First-principles data

Formula & Space group & System & Method & Remark & Result & experimental value \\
\hline
zinc-blende SiGe & F-43m & - & r2SCANh & - & computed smallest direct gap 2.663 eV & - \\
vacancy-ordered double perovskite cesium zirconium bromide & - & - & DD-r2SCANH+SOC & - & computed smallest direct gap 5.281 eV & Cs2ZrBr6 (Fm-3m): optical gap = 3.76 eV (nanostructure, UV-visible absorption onset) \\
ZrO2 & P42/nmc & +3% shear strain between [100] and [001] & vdW-DF2 & - & computed smallest direct gap 4.066 eV & ZrO2 (tetragonal, P42/nmc): smallest direct gap = 5.87 eV (film, nanostructure, 5 nm layers in Al2O3 nanolaminate, Al2O3 absorption subtracted, optical transmission and reflection) \\
ordered CdS₀.₈Se₀.₂ & Cm, No. 8 & +4.5% uniaxial strain along [010], other dimensions held & hybrid DFT (HSE06) & - & computed smallest direct gap 1.765 eV; energy relative to the unstrained cell 13.90 meV/atom; uniaxial stress, positive in tension 3.690 GPa & - \\
zinc silicon nitride (ZnSiN₂) & R-3m, No. 166 & +1.5% uniaxial strain along [0001], other dimensions held & hybrid DFT (HSE06) & - & computed smallest direct gap 4.262 eV & - \\
Hg2Mg4S3Se3 & P3m1 & - & evGW0@PBEsol & - & computed smallest direct gap 1.732 eV & - \\
barium orthogermanate (Ba₂GeO₄) & I4/mmm, No. 139 & +1% uniaxial strain along [001] & rSCAN & - & computed smallest direct gap 3.437 eV & - \\
Mg₂Ga₂Se₃Te₂ & P-3m1, No. 164 & - & PBEsol+D3 & - & computed smallest direct gap 1.205 eV & - \\
MgY2F8 & C2/m & +1.5% uniaxial strain along [010] & MGGAC & - & computed smallest direct gap 8.518 eV & - \\
Pb₄Cd₂Se₅Te & P-3m1, No. 164 & +1.5% biaxial strain in the (0001) plane, other dimensions held & DSH & - & computed smallest direct gap 0.799 eV & - \\
Li₄BaBi₂ & R-3m, No. 166 & - & hybrid DFT (HSE06) & - & computed smallest direct gap 1.286 eV & - \\
TiPtS₂Se₂ & P3m1, No. 156 & -2% uniaxial strain along [1-100] & r2SCAN+D3(BJ) & doubtful: the gap is so narrow that the bands may be crossed or inverted & computed smallest direct gap 0.278 eV & - \\
YScAl₂N₄ & P2/m, No. 10 & +1.2% biaxial strain in the (001) plane & evGW0@r2SCAN & - & computed smallest direct gap 1.876 eV & - \\
ScAlN2 & C2/m & - & B3PW91 & - & computed smallest direct gap 3.216 eV & - \\
YZn₃InO₆ & R3m, No. 160 & on the lattice of ScZn3InO6 & r2SCAN-L & - & computed smallest direct gap 0.631 eV & - \\
γ-H4NBr & P4/nmm & +0.75% uniaxial strain along [100] & B3LYP & - & computed smallest direct gap 5.890 eV & - \\
Ca₄N₂ClI & P-6m2, No. 187 & -1% uniaxial strain along [11-20] & r2SCAN0 & - & computed smallest direct gap 4.523 eV & - \\
cubic boron arsenide & F-43m, No. 216 & -0.8% uniaxial strain along [110] & hybrid DFT (HSE06) & - & computed smallest direct gap 4.017 eV; energy relative to the unstrained cell 0.927 meV/atom; uniaxial stress, positive in tension -2.686 GPa & unstrained BAs (F-43m): smallest direct gap = 4.12 eV (298 K, ellipsometry) \\
Zn₂Mg₂SeTe₃ & R3m, No. 160 & on the lattice of Cd2Mg2SeTe3 & MS1 & - & computed smallest direct gap 1.493 eV & - \\
MgHg₃S₃Se & R3m, No. 160 & - & r2SCAN50+SOC & - & computed smallest direct gap 2.605 eV & - \\
magnesium selenide (MgSe) & P3m1, No. 156 & - & TASK & - & computed smallest direct gap 5.040 eV & MgSe (zincblende, F-43m): band gap = 4.0 eV \\
ScInS₃ & Cmc2₁, No. 36 & - & r2SCAN+D3(BJ)-ATM+SOC & - & computed smallest direct gap 2.102 eV & - \\
InGa7Se6S2 & P3m1 & +2% uniaxial strain along [11-20] & HSEsol+SOC & - & computed smallest direct gap 1.465 eV & - \\
Rb₂Cu₂SSe & Amm2, No. 38 & - & DFT (PBEsol) & - & computed smallest direct gap 1.484 eV & - \\